Calculated properties

With LDA, we obtain for MgCd4S2Se3 in R3m (uniaxially strained by -4.5% along [0001]) a cell volume per atom of 25.4 Å3/atom.
Calculations on TiTaCSi in Pmm2 with r2SCAN+SOC yield a N(E) within ~0.2 eV of EF of 0.484 states/eV per atom.
With MS1, we obtain for La2GaSi2Ge in P-6m2 a N(E) within ~0.2 eV of EF of 0.570 states/eV per atom.
Calculations on InGa2TeSe2 in P3m1 (+1.2% biaxial strain in the (0001) plane) with HSE06+D3(BJ) yield a theoretical Eg^dir of 0.673 eV, a strain energy of 2.416 meV/atom and an avg. in-plane stress (+ = tension) of 1.179 GPa.
With v2-sregTM, we obtain for CuBiOTe in P4/nmm (+1.5% [100] uniaxial strain, lateral dimensions fixed) a N(E) within ~0.2 eV of EF of 0.087 states/eV per atom.
Calculations on ordered Si0.875Sn0.125 in I-42m with SCAN yield a theoretical Eg^dir of 0.874 eV.
Calculations on MgSc2In in P4/mmm with PBEsol yield a B0 of 64 GPa.
With r2SCAN, we obtain for BeAuVO4 in I-4 a ρ of 5.884 g/cm3, a mean nearest-neighbor separation of 1.744 Å, a unit-cell parameter a of 4.850 Å, a lattice parameter c of 7.698 Å and an average distance from the Au site to its 4 nearest neighbors of 2.346 Å.
Calculations on MnFe2 in Cmcm (-1.2% biaxial strain in the (100) plane) with LDA yield a N(E) within ~0.2 eV of EF of 1.143 states/eV per atom.
With LDA, we obtain for MgAl2Se4 in I-42m (+3% biaxial strain in the (001) plane, other dimensions held) a theoretical Eg^dir of 1.869 eV.
With r2SCAN, we obtain for HfZrTi2Ge2Si6 in C2 a ρ of 6.017 g/cm3, a mean nearest-neighbor separation of 2.605 Å, a unit-cell parameter a of 8.792 Å, a unit-cell edge length b of 8.561 Å, a lattice parameter c of 4.980 Å and a β (conventional cell) of 90.07 degrees.
Calculations on CsNaSeF6 in P312 with LDA yield a cell volume per atom of 18.9 Å3/atom.
With mTASK, we obtain for GaAl2As3 in C222_1 (remark: doubtful) a CBM effective mass of 0.33 m_e.
With AM05, we obtain for SrPdSi3 in I4mm a ΔEf of -0.62 eV atom⁻¹.
With PBEsol, we obtain for FrNiH in Cmcm a cell volume per atom of 22.8 Å3/atom.
With EAM (force field), we obtain for AlPd3 in Pm-3m (remark: without LO-TO splitting) a maximum zone-center phonon frequency (no LO-TO splitting) of 277 cm⁻¹.
Calculations on CdB2O4 in Cccm (uniaxially strained by +0.8% along [100]) with HSE06 yield a theoretical Eg^dir of 4.937 eV.
With PBEsol, we obtain for NbCo5 in P-62m a minimum optical phonon frequency ω_min at the Γ point (imaginary modes negative) of 165.5 cm⁻¹.
Calculations on ScInNb2O8 in P2 with r2SCAN yield a theoretical bandgap energy of 3.79 eV.
Calculations on Pd8Te in I4/mmm (+2% uniaxial strain along [001]) with HSE06 yield a N(E) within ~0.2 eV of EF of 0.560 states/eV per atom, a strain energy of 1.692 meV/atom and an axial stress under uniaxial loading (tensile positive) of 1.871 GPa.
Calculations on CsPSSe2 in Immm (uniaxially strained by +1.6% along [100]) with HSE06 yield a cell volume per atom of 36.3 Å3/atom.
Calculations on V2Mn3Al in P4/mmm with PBEsol yield a N(E) within ~0.2 eV of EF of 0.822 states/eV per atom, a spin polarization P close to the Fermi level of -74.89 %, a GH of 102.2 GPa, an E_Hill of 264.3 GPa, an elastic stiffness constant C11 of 384.0 GPa and an elastic stiffness constant C12 of 117.8 GPa.
Calculations on wolframite-type MgMoO4 in P2/c (-1.2% equibiaxial strain in (001)) with r2SCAN yield a minimum optical phonon frequency ω_min at the Γ point (imaginary modes negative) of 113.3 cm⁻¹, an orientationally averaged electronic relative permittivity εr,∞ of 4.548 and a static refractive index n(0) averaged over directions of 2.133. When unstrained MgMoO4 (C2/m) is measured, the refractive index is 1.82 (powder, at 589 nm, least principal value, grain immersion in white light).
Calculations on NbFe2In in Fm-3m (+1% equibiaxial strain in (110)) with HSE06 yield a theoretical bandgap energy of 1.29 eV.
Calculations on CaScTaPt2 in I-4m2 with PBEsol yield a minimum optical phonon frequency ω_min at the Γ point (imaginary modes negative) of 109.6 cm⁻¹, a basal-plane ρe-ph at room temperature of 28.20 uOhm cm, a c-axis ρe-ph at room temperature of 34.20 uOhm cm, a λe-ph of 0.246 and an average distance an electron travels between collisions at room temperature of 9.817 nm.
With r2SCAN, we obtain for SrCu3O4 in Cmmm (-0.5% uniaxial strain along [010]) a cell volume per atom of 13.3 Å3/atom.
With HSE06, we obtain for Ti2NbSi2 in P4/mbm a minimum optical phonon frequency ω_min at the Γ point (imaginary modes negative) of 123.2 cm⁻¹.
With PBEsol, we obtain for LiTaIrAl in F-43m (+4.5% biaxial strain in (001), no Poisson relaxation) (remark: doubtful) an orientationally averaged electronic relative permittivity εr,∞ of 21.76 and a static refractive index n(0) averaged over directions of 4.665.
With LDA, we obtain for Ni6TaSb in Cmmm (same cell size and shape as Ni6BiSb) a theoretical bandgap energy of 0.00 eV.
Calculations on ZnAlBO4 in I-4 (-0.8% biaxial strain in the (001) plane) with r2SCAN yield a strain energy of 0.802 meV/atom and an avg. in-plane stress (+ = tension) of -1.583 GPa.
With HISS, we obtain for K2GeSnBi2 in P3m1 a theoretical Eg^dir of 0.404 eV, a GH of 14.77 GPa, an E_Hill of 36.69 GPa, an elastic stiffness constant C11 of 52.06 GPa, an elastic stiffness constant C12 of 16.27 GPa and an elastic stiffness constant C13 of 11.78 GPa.
With B1WC, we obtain for ordered In0.8Al0.2N in Imm2 a theoretical bandgap energy of 0.99 eV.